First-principles data

YScAl2N4 (C2/m) by DFT-PBEsol → shear sound speed (polycrystalline) 4.879 km s⁻¹, Debye temperature (elastic) 736.0 K
CuGeAsS (R3m), at the lattice parameters of CuGeAsSe by vdW-DF-cx → D(E) averaged from about 0.2 eV below to about 0.2 eV above E_F 0.114 states/eV per atom
VSe (P63/mmc) by DFT (r2SCAN) (remark: not the ground state) → net magnetic moment μ 1.5 μB/atom
GeSn2S5Se (P3m1) by rVV10 (remark: without LO-TO splitting) → highest optical phonon frequency at Γ 337 cm⁻¹
diiron trioxide (R-3c) by DFT (r2SCAN) (remark: doubtful: the run may have ended in a false, metastable or unconverged electronic or spin state) → cell length a 4.778 Å, c 13.11 Å, mass density 6.136 g/cc, average nearest-neighbor distance ⟨d_NN⟩ 1.889 Å; vs measured: a = 5.025, c = 13.735 Å (hematite, corundum type), density 5.26 g/cm³ (hematite, specific gravity)
Ta3W3Li4 (Amm2) by hybrid DFT (HSE06) → cell volume per atom 17 Å³/atom
CsPH2 (Imm2) by DD-RSH-CAM → theoretical E_g^dir 4.097 eV
LaAu2ZnSi2 (P-3m1) by DFT (r2SCAN) → formation enthalpy -0.5 eV/atom
BeZnSe2 (P3m1), -3% [0001] uniaxial strain by RS-DDH → theoretical energy band gap 3.6 eV
BaGeF6 (R-3m) by DFT (r2SCAN) → softest optical mode frequency at q = 0 (negative if unstable) -45.50 cm⁻¹
RhIrCu6 (P4/mmm) by DFT-PBEsol → cell volume per atom 12 Å³/atom
K2CuIrH6 (P-3m1) by DFT-PBEsol → softest optical mode frequency at q = 0 (negative if unstable) -37.98 cm⁻¹
ZrTi2VGe2 (P4mm) by PET-OMat-S (machine-learned potential) → C44 62.79 GPa, Poisson's ratio (Voigt–Reuss–Hill average) 0.328
La4Cu4O4SSe3 (P4mm) by DFT (r2SCAN) (remark: without LO-TO splitting) → highest optical phonon frequency at Γ 531 cm⁻¹
Sc3IrGaAl2Ge2 (Amm2) by DFT (r2SCAN) → cell volume per atom 17 Å³/atom
LiC2O2 (C2/m), +1% biaxial strain in the (010) plane by HISS → theoretical energy band gap 4.2 eV
BaSiF6 (R-3m) by TM → cell volume per atom 13 Å³/atom; vs measured: volume 13.08 Å³/atom (diffraction)
TaRu3 (I4/mmm) by DFT-PBEsol → D(E) averaged from about 0.2 eV below to about 0.2 eV above E_F 1.022 states/eV per atom, mean Fermi speed 4.538 10⁵ m/s, directionally averaged bare plasma frequency 6.918 eV, free-carrier plasma energy in the ab plane 6.891 eV, c-axis Drude plasma frequency 6.972 eV, direction-averaged ρλ 5.764 10⁻¹⁶ Ω m²
Cd3Sn2Se2Te3 (R3m) by MS0 → D(E) averaged from about 0.2 eV below to about 0.2 eV above E_F 0.172 states/eV per atom
Ba2TlTaO6 (Fm-3m) by DFT (r2SCAN) → cell volume per atom 15 Å³/atom
ordered Ge0.5Sn0.5S0.5Se0.5 (Cm) by DFT-PBEsol (remark: without LO-TO splitting) → highest optical phonon frequency at Γ 277 cm⁻¹
NaMgSb (F-43m) by DFT (r2SCAN) (remark: doubtful) → m_e* 0.12 m₀
beta1-Cu3Al, (111) in-plane biaxial strain of +2% by PET-OMat-S (machine-learned potential) (remark: without LO-TO splitting) → highest optical phonon frequency at Γ 291 cm⁻¹
NiCu2Ag2 (Cm) by DFT-PBEsol → bulk modulus K 154 GPa